The (10-10) surface plane of D019 Co3Nb (thickness t = 9.0 Å) was studied in LDA (remark: doubtful: it includes the strain energy of another functional's geometry), where its E_surf equals 3.25 J/m2.

The (001) surface plane of rock-salt yttrium antimonide [Fm-3m] (thickness t = 12.2 Å) was studied in PBEsol, where its E_surf equals 0.64 J/m2.

ordered In0.5Al1.5O3 [R3] was studied in PBE+D3(BJ), where its conduction-band effective mass equals 0.36 m_0.

Within PET-OMAD-S (machine-learned potential), the (11-20) surface of Si2CGe [P3m1] (6.8 Å film) is found to have an E_surf of 0.55 J/m2.

The (010) surface plane of InScYN3 [Imm2] (thickness t = 9.5 Å) was studied in PBE, where its mean nearest-neighbour distance equals 2.279 Å, its film thickness measured between the outermost atomic centers equals 7.136 Å and its minimum interatomic distance equals 2.198 Å.

Within vdW-DF2, the (11-20) surface plane of TaHfN2 [P-6m2] (thickness t = 9.1 Å) is found to have a DOS within ~0.2 eV of EF of 0.485 states/eV per atom.

Within PBEsol, Sn2Cu3Ag3 [Pmm2] is found to have a DOS within ~0.4 eV of EF of 0.265 states/eV per atom.

AlNb [P-6m2] was studied in PBE, where its DOS within ~0.2 eV of EF equals 0.673 states/eV per atom and its mean Fermi speed equals 4.791 10⁵ m/s.

Cu substituting for Ge (site 1 of 2) in ordered GeS0.5Se0.5 [R3m] (with 25% copper) was studied in LDA, where its a-axis lattice constant equals 3.703 Å.

Within optB88-vdW, neutral antisite Ti on the Al sublattice (next to 8 Al, 2 Mo and 2 Ti) in Al8MoTi3 [Amm2] (pure-element reservoirs, 36-atom supercell) (remark: doubtful: it includes the strain energy of another functional's geometry) is found to have an E_f of 0.23 eV.

The (110) surface plane of antifluorite sodium selenide (thickness t = 14.5 Å) was studied in PBE, where its ionization energy equals 4.60 eV.

A neutral Cu vacancy in 2H-CuGaO2 [P63/mmc] (under -1% of biaxial strain in the (0001) plane, 32-atom cell, from the pure elements) was studied in PET-OMat-S (machine-learned potential), where its E_f equals 0.79 eV.

Sb2SeTe2 [R3m] was studied in PBE+D3(BJ), where its mean atomic volume equals 29.5 Å^3/atom. Experiment gives Sb2SeTe2 (R-3m) a volume of 30.32 Å³/atom (302 K, diffraction).

Within vdW-DF-cx, a 2D sheet of vanadium diselenide (VSe2) [P-3m1] (N = 2 layers) (remark: not the ground state) is found to have a DOS within ~0.2 eV of EF of 0.625 states/eV per atom, a spin polarisation in the vicinity of the Fermi level of -7.36 % and a highest spin magnetic moment among all atomic sites of 0.540 μB.

The (111) surface plane of body-centered cubic tungsten (thickness t = 7.4 Å) was studied in revPBE (remark: doubtful: it includes the strain energy of another functional's geometry), where its E_surf equals 3.60 J/m2. In the lab, W (Im-3m) shows a mean surface energy of 2.8 J/m² (crystal-vapor).

S substituting for N in osbornite (titanium nitride) (with 25% sulfur) was studied in r²SCAN, where its DOS within ~0.4 eV of EF equals 0.565 states/eV per atom.